DFT results

crystal; symmetry; case; functional; remark; result; measured
CoNi intermetallic; Pnma; (001) slab, 9.9-Å-thick slab; r2SCAN+rVV10; -; largest spin moment on one atom 2.159 μB; -
HfZrAu2; P4mm; -; GGA-PBEsol; -; volume 19.1 Å³ per atom; -
In2Te3; C2/m; -; HSE06+D3; -; volume 36.2 Å³ per atom; In2Te3 (F-43m): volume 35.18 Å³/atom (diffraction)
La5NS4; I4/mmm; (100) surface, 8.1 Å film; r²SCAN; -; work function 2.63 eV; -
Co4FeNi3 intermetallic; P-6m2; -; GGA-PBEsol; -; volume 10.4 Å³ per atom; -
palladium nickel telluride (Pd9Ni2Te); P4/mmm; Pd-site Mn (Mn(Pd)) (site 2 of 4), substitution level 1/18; PBEsol+DMFT; -; "largest lasting moment of a d shell in the paramagnet 4.064 μB; largest instantaneous moment of a d shell 4.136 μB"; -
Mg4IrRhGe2; P-6m2; Al substituting for Ge (next to 3 Ir), 1 in 8; EV93; -; density of states within about 0.4 eV of the Fermi level 0.341 states/eV per atom; -
delta-VN; -; -; DFT-LDA; -; density of states within about 0.4 eV of the Fermi level 0.890 states/eV per atom; -
Si3Ge2Sn; I-4m2; -; HISS; -; theoretical band gap 0.96 eV; -
Cs2NbBr2I4; I4/mmm; Nb-site Bi (Bi(Nb)), substitution level 1/4; PBEsol+DMFT; -; "largest lasting moment of a d shell in the paramagnet 0.981 μB; largest instantaneous moment of a d shell 1.746 μB"; -
iron nickel germanide (Fe5Ni6Ge); -; (001)-oriented slab, ≈10-Å-thick layer with the outermost Fe substituted by Cr, indices in the ordered crystal's lattice basis; r²SCAN; -; "density of states within about 0.2 eV of the Fermi level 0.710 states/eV per atom; spin polarisation near the Fermi level -19.13 %; largest spin moment on one atom 3.617 μB"; -
Ga2SeS; Pm; sheet, 1 layer; DFT-LDA; -; ionization energy 6.01 eV; -
Sc4GaC2Sb; P-6m2; -; DFT-LDA; -; density of states within about 0.4 eV of the Fermi level 0.461 states/eV per atom; -
BaCaCuBiO5; P4mm; K substituting for Ca, 1 in 4; r²SCAN; doubtful; net spin moment of the cell 0.836 μB; -
gold zinc germanide (AuZnGe); F-43m; (110) slab, 10.7-Å-thick slab; optB88-vdW; -; work function 4.61 eV; -
Sr2Ir3AgGe4; C222; -; r²SCAN; -; density of states within about 0.4 eV of the Fermi level 0.560 states/eV per atom; -
zirconium tantalum nitride (ZrTaN3); Pnma; Ta-site Ge (Ge(Ta)), substitution level 1/8; GGA-PBEsol; -; "net spin moment of the cell 0.953 μB; largest spin moment on one atom 0.417 μB"; -
sodium chromium oxide (Na3CrO4); I-42m; (100) slab, 10.0-Å-thick slab; r2SCAN+rVV10; -; "density of states within about 0.2 eV of the Fermi level 0.307 states/eV per atom; spin polarisation near the Fermi level 100 %; largest spin moment on one atom 1.073 μB"; -
tin telluride (SnTe3); P4/mmm; (110) slab, 12.6-Å-thick slab; r²SCAN; doubtful; density of states within about 0.2 eV of the Fermi level 0.409 states/eV per atom; -
SiGeS4; I41/a; -; HSE06+D3(BJ); -; theoretical band gap 2.26 eV; -
Pd6Sb2P (10-10); P-62m; 6.0-Å-thick slab; r²SCAN; -; density of states within about 0.2 eV of the Fermi level 0.323 states/eV per atom; -
Nb6FeSn2 intermetallic; P31m; Sn-site Cd (Cd(Sn)), substitution level 1/6; HSE; -; substitution energy 1.69 eV; -
samarium cobalt antimonide (SmCoSb2); P4/nmm; (100) slab, 8.6-Å-thick slab; GGA-PBEsol; -; magnetic moment 1.44 μB per atom; -
Ag4Au5Cu6 intermetallic; R3; -; r2SCAN-L; -; formation energy 0.09 eV per atom; -